Formula & Space group & Case & Theory & Remark & Result & experimental value \\
\hline
Mg$_{2}$Mo$_{4}$NiRh$_{5}$ & I4/mmm & - & r2SCAN & - & density 9.658 g/cm^3; nearest-neighbor distance averaged over all atoms 2.685 Å; a-axis length 3.936 Å; c 22.32 Å; average nearest-neighbor distance around Rh (CN = 12) 2.731 Å; average nearest-neighbor distance around Ni (CN = 12) 2.744 Å & - \\
Hf$_{2}$TiNbSi$_{8}$ & Pm & neutral silicon-site vacancy (V$_{\mathrm{Si}}$) (site 4 of 8), calculated in a cell of 24 atoms & r2SCAN & - & average nearest-neighbor outward relaxation at the defect site -0.011 Å; maximum displacement of a host atom from its unrelaxed position 0.109 Å & - \\
NiAuTe$_{4}$ & P2/m & substitutional arsenic impurity at the gold site (As$_{\mathrm{Au}}$), 1-in-4 replacement & HSE06 & - & density of states within about 0.4 eV of the Fermi energy 0.397 states/eV per atom & - \\
ordered GaAlTe$_{2.5}$Se$_{0.5}$ & P1 & - & PET-OMat-S (machine-learned potential) & - & G$_{Hill}$ 13.03 GPa; modulus of elasticity (Hill average) 32.24 GPa; highest zone-center phonon frequency of the computed cell 341.7 cm-1; mixing enthalpy with respect to Cc GaAlTe$_{3}$ and Cc GaAlSe$_{3}$ 1.524 meV atom⁻¹; Poisson's ratio ν$_{H}$ in the Hill approximation 0.238; polycrystalline longitudinal elastic wave velocity v$_{l}$ 2.824 km/s & - \\
Y$_{3}$Zn$_{4}$Ga$_{4}$ & C2/m & neutral zinc-site vacancy (V$_{\mathrm{Zn}}$), calculated in a cell of 33 atoms & r2SCAN & - & average nearest-neighbor outward relaxation at the defect site -0.252 Å; maximum displacement of a host atom from its unrelaxed position 1.324 Å & - \\
HfTiSi & Pnma & neutral silicon-site vacancy (V$_{\mathrm{Si}}$), calculated in a cell of 24 atoms & HSE06 & - & density of states within about 0.4 eV of the Fermi energy 0.611 states/eV per atom & - \\
FeSeS & P21/c & (010) surface, 13.8 Å film & PET-OMat-S (machine-learned potential) & - & γ$_{surf}$ 0.9 J/m^2 & - \\
PuOs$_{2}$Si$_{2}$(100) & I4/mmm & 4.1-Å-thick slab & r2SCAN & doubtful: it includes the strain energy of another functional's geometry & γ$_{surf}$ 2.3 J/m^2 & - \\
SbSeCl & P2$_{1}$/m & - & GW (G0W0@PBE) & - & computed direct gap E$_{g}$,dir 1.661 eV & - \\
BaPt$_{2}$Zn$_{4}$(100) & P4$_{2}$/mnm & 7.9-Å-thick slab & r²SCAN+D3(BJ) & - & γ$_{surf}$ 1.4 J/m^2 & - \\
PbRuO$_{3}$ & P6$_{3}$mc & - & LAK & doubtful: it includes the strain energy of another functional's geometry & E$_{form}$ -1.3 eV per atom & - \\
EuRhAl4Si2 & P4/mmm & - & MACE-MPA-0 (machine-learned potential) & - & average volume per atom 18 Å³/atom & volume = 18.07 Å³/atom (295 K, diffraction) \\
YbRu$_{2}$Si$_{2}$ & I4/mmm & neutral ruthenium-site vacancy (V$_{\mathrm{Ru}}$), calculated in a cell of 25 atoms & BEEF-vdW & doubtful & density of states within about 0.4 eV of the Fermi energy 0.445 states/eV per atom & - \\
chalcopyrite zinc silicon diarsenide & I-42d & substitutional lead impurity at the zinc site (Pb$_{\mathrm{Zn}}$), 1-in-10 replacement & PBEsol & - & substitutional energy 2.1 eV & - \\
ordered In$_{0.75}$Ga$_{0.25}$Se$_{0.75}$S$_{0.25}$ & - & substitutional cadmium impurity at the gallium site (Cd$_{\mathrm{Ga}}$) (next to 1 In, 1 S and 2 Se) in a sheet, 1-in-4 replacement & r2SCAN & - & EA 5.7 eV & - \\
Ti5GeSb2 & I4/mcm & (101) surface, 6.9 Å film & LDA & doubtful: it includes the strain energy of another functional's geometry & γ$_{surf}$ 1.8 J/m^2 & - \\
CsBC$_{4}$N$_{4}$ & I4$_{1}$/a & - & HSE06 & - & computed maximum gap around the Fermi energy 7.940 eV; computed occupied-unoccupied gap 7.940 eV & - \\
ScAuIn & P-62m & neutral scandium-site vacancy (V$_{\mathrm{Sc}}$), calculated in a cell of 27 atoms & r²SCAN+SOC & - & density of states within about 0.4 eV of the Fermi energy 0.412 states/eV per atom & - \\
Ag$_{5}$Pb$_{2}$O$_{6}$ & P-31m & neutral oxygen interstitial (O$_{\mathrm{i}}$), calculated in a cell of 39 atoms & PBEsol & - & density of states within about 0.4 eV of the Fermi energy 0.223 states/eV per atom & - \\
GdTl$_{9}$Te$_{6}$ & I4/m & substitutional zinc impurity at the thallium site (Zn$_{\mathrm{Tl}}$) (9-fold site), 1-in-18 replacement & PET-OMat-S (machine-learned potential) & - & substitutional energy 0.7 eV & - \\
FeCo$_{4}$Ni$_{3}$B$_{4}$ & Amm2 & - & r²SCAN+rVV10 & - & density of states within about 0.4 eV of the Fermi energy 0.625 states/eV per atom; spin polarization P close to the Fermi level -52.08 %; maximum local spin moment 2.715 Bohr magnetons & - \\
Y$_{3}$RhGa$_{3}$Si$_{2}$ & P-62m & - & PBEsol & without LO-TO splitting & highest Γ-point phonon frequency 312 cm-1 & - \\
kagome iron monogermanide & - & - & HSE06 & - & net spin moment 1.2 Bohr magnetons per atom & FeGe (B20, P213): saturation moment per atom = 0.5 μB (bulk, field-saturated helimagnet) \\
CrTi$_{2}$MoN$_{4}$(11-20) & P3m1 & 7.0-Å-thick slab & HSE06 & doubtful: it includes the strain energy of another functional's geometry & γ$_{surf}$ 2.2 J/m^2 & - \\
Ca$_{2}$PN$_{3}$(001) & Cmce & 16.8-Å-thick slab & AM05 & - & computed bandgap energy 2.6 eV & - \\
LaOAt & P4/nmm & - & LAK & doubtful: it includes the strain energy of another functional's geometry & E$_{form}$ -3.1 eV per atom & - \\
Pd$_{2}$CuIn & P4/mmm & neutral copper-site vacancy (V$_{\mathrm{Cu}}$), calculated in a cell of 32 atoms & r2SCAN & - & average nearest-neighbor outward relaxation at the defect site -0.007 Å; maximum displacement of a host atom from its unrelaxed position 0.078 Å & - \\
BiAsSe$_{3}$ & - & neutral selenium-site vacancy (V$_{\mathrm{Se}}$) (next to 3 As) in a sheet, 45-atom supercell, elemental reference states & MACE-MPA-0 (machine-learned potential) & - & energy of formation 0.6 eV & - \\
K2HfTaO6 & Fm-3m & neutral Hf vacancy, 40-atom cell & HSE06 & - & density of states within about 0.4 eV of the Fermi energy 0.590 states/eV per atom & - \\
TaMo$_{2}$Si$_{2}$C$_{5}$ & P3m1 & neutral carbon-site vacancy (V$_{\mathrm{C}}$) (site 2 of 5), calculated in a cell of 40 atoms & PBEsol & - & density of states within about 0.4 eV of the Fermi energy 0.477 states/eV per atom & - \\
Cs$_{3}$KNa$_{2}$P$_{3}$H$_{3}$ & R3 & - & PBEsol & doubtful & reciprocal of the direction-averaged inverse hole effective mass 1.333 mₑ & - \\
Bi$_{3}$S$_{4}$ & R-3m & substitutional phosphorus impurity at the sulfur site (P$_{\mathrm{S}}$) (3-fold site), 1-in-16 replacement & HSE06+D3(BJ) & - & density of states within about 0.4 eV of the Fermi energy 0.264 states/eV per atom & - \\